{"compound": "Fe4Co(10-11) surface", "space_group": "No. 166", "system": "thickness t = 4.2 Å", "method": "PBE", "remark": "doubtful", "N(E) within ~0.2 eV of E_F [states/eV per atom]": 1.666}
{"compound": "MgCd2Zn3O6", "space_group": "No. 8", "method": "PBEsol", "formation energy [eV/atom]": -1.48}
{"compound": "CrAu3(111) surface", "space_group": "No. 221", "system": "thickness t = 7.0 Å", "method": "r²SCAN", "remark": "doubtful: it includes the strain energy of another functional's geometry", "surface formation energy [J m⁻²]": 0.95}
{"compound": "KNa2SbS4(001) surface", "space_group": "No. 121", "system": "thickness t = 11.7 Å", "method": "r²SCAN", "surface formation energy [J m⁻²]": 0.22}
{"compound": "CoFe", "space_group": "No. 65", "measured": "CoFe (Pm-3m): volume 11.66 Å³/atom (diffraction)", "method": "PBE", "cell volume per atom [A^3/atom]": 11.5}
{"compound": "In3P2Sb", "space_group": "Imm2", "system": "(010) surface, 6.4 Å film", "method": "PBE", "CBM depth below vacuum [eV]": 4.43}
{"compound": "Sn2GeSiO8", "space_group": "No. 6", "method": "PBE", "cell parameter a [Å]": 4.555, "unit-cell edge length b [Å]": 3.035, "unit-cell edge length c [Å]": 9.251, "conventional-cell β [°]": 90.48}
{"compound": "VNiP", "space_group": "No. 216", "method": "PBE", "computed band gap [eV]": 0.00}
{"compound": "HfPtBi(110) surface", "space_group": "No. 107", "system": "thickness t = 4.8 Å", "method": "WC", "WF [eV]": 4.05}
{"compound": "TiPtSi2", "space_group": "No. 31", "method": "PET-MAD-S 1.6 (machine-learned potential)", "cell volume per atom [A^3/atom]": 15.5}
{"compound": "TiNiSi4(11-20) surface", "space_group": "No. 166", "system": "thickness t = 7.3 Å", "method": "MACE-MPA-0 (machine-learned potential)", "surface formation energy [J m⁻²]": 1.52}
{"compound": "Sc2TiSiO7", "space_group": "Cm", "system": "neutral O vacancy (site 3 of 5), 33-atom cell", "method": "PBEsol", "computed width of the largest electronic gap close to E_F [eV]": 2.168, "computed energy gap between occupied and unoccupied states [eV]": 2.168}
{"compound": "ZrSiO4", "space_group": "F-43m", "system": "(110) surface, 5.8 Å film", "method": "r²SCAN", "CBM depth below vacuum [eV]": 3.90}
{"compound": "TiSnSiO6", "space_group": "No. 1", "method": "PBE", "effective mass of electrons [m_0]": 1.13}
{"compound": "GaAlN2", "space_group": "P3m1", "system": "Cd substituting for Ga, 1 in 9", "method": "RPBE", "net spin magnetic moment per cell [μB]": 0.996, "maximum local spin moment [μB]": 0.202}
{"compound": "ordered NbAs0.5P0.5(010) surface", "space_group": "No. 44", "system": "thickness t = 6.8 Å", "method": "WC+SOC", "N(E) within ~0.2 eV of E_F [states/eV per atom]": 0.576}
{"compound": "ε-tantalum mononitride(10-10) surface", "space_group": "No. 189", "system": "thickness t = 12.0 Å", "method": "PBEsol", "mean distance to the closest neighbouring atom [Å]": 2.075, "slab thickness d between the centres of the outermost atoms [Å]": 10.12, "minimum nearest-neighbour distance [Å]": 2.038}
{"compound": "wurtzite CdTe", "space_group": "P63mc", "measured": "CdTe (F-43m): formation enthalpy -24.3 kcal/mol (298 K)", "method": "BLYP", "remark": "doubtful: it includes the strain energy of another functional's geometry", "formation energy [eV/atom]": -0.52}
{"compound": "hexagonal yttrium(III) oxide(11-20) surface", "space_group": "No. 164", "system": "thickness t = 9.2 Å", "measured": "bulk Y2O3 (cubic, Ia-3): band gap 5.6 eV", "method": "r2SCAN+D3(BJ)-ATM", "computed lowest direct bandgap [eV]": 3.202}
{"compound": "InGa2Al2N5", "space_group": "No. 8", "system": "neutral V_N (next to 3 Ga and 1 In), 30-site supercell, all Δμ = 0 relative to the elemental phases", "method": "LDA", "remark": "doubtful: it includes the strain energy of another functional's geometry", "energy of formation [eV]": 3.72}
{"compound": "Hg3STe2", "space_group": "P3m1", "system": "(11-20) surface, 6.7 Å film", "method": "PBEsol", "ionization energy [eV]": 5.10}
{"compound": "Co4C", "space_group": "No. 221", "method": "PW91", "N(E) within ~0.4 eV of E_F [states/eV per atom]": 1.349, "DOS spin polarization near E_F [%]": -54.82, "maximum local spin moment [μB]": 2.003}
{"compound": "TiPdNi2Si4", "space_group": "No. 6", "method": "LDA (VWN)", "N(E) within ~0.4 eV of E_F [states/eV per atom]": 0.551}
{"compound": "Y4AsO4Cl", "space_group": "No. 10", "method": "PBE", "formation energy [eV/atom]": -3.00}
{"compound": "W3Ge2Si4", "space_group": "No. 42", "system": "neutral V_W (next to 2 Ge and 8 Si), 27-site supercell, all Δμ = 0 relative to the elemental phases", "method": "TPSS", "remark": "doubtful: it includes the strain energy of another functional's geometry", "energy of formation [eV]": 3.18}
{"compound": "YSc2Ga2N5", "space_group": "R-3m", "system": "Al substituting for Ga, 1 in 6", "method": "LDA", "remark": "doubtful: it includes the strain energy of another functional's geometry", "ΔE_sub [eV]": -2.23}
{"compound": "Sb2SeS2", "system": "sheet", "method": "PBE", "remark": "doubtful", "ionization energy [eV]": 5.27}
{"compound": "TaVSb2O10", "space_group": "Cm", "method": "LDA", "orientationally averaged effective hole mass (harmonic average) [m_0]": 2.077}
{"compound": "ordered Ga0.5Al0.5P(11-20) surface", "space_group": "No. 156", "system": "thickness t = 3.9 Å", "method": "PBE+D3(BJ)", "ionization energy [eV]": 5.89}
{"compound": "cuprite (dicopper oxide)", "system": "(111) surface plane, thickness t = 4.9 Å", "measured": "bulk Cu2O (cuprite, Pn-3m): band gap 2.17 eV (single crystal, 1.2 K, optical absorption)", "method": "HSE06", "computed band gap [eV]": 2.05}
{"compound": "GaSb (gallium antimonide)", "system": "(10-10) film, ca. 11 Å thick, outermost antimony exchanged for phosphorus", "method": "HSE06@PBE", "CBM depth below vacuum [eV]": 4.25}
{"compound": "Ta2TiCN2", "space_group": "Pm", "system": "B substituting for C, 16.7% B", "method": "PBEsol", "N(E) within ~0.4 eV of E_F [states/eV per atom]": 0.406}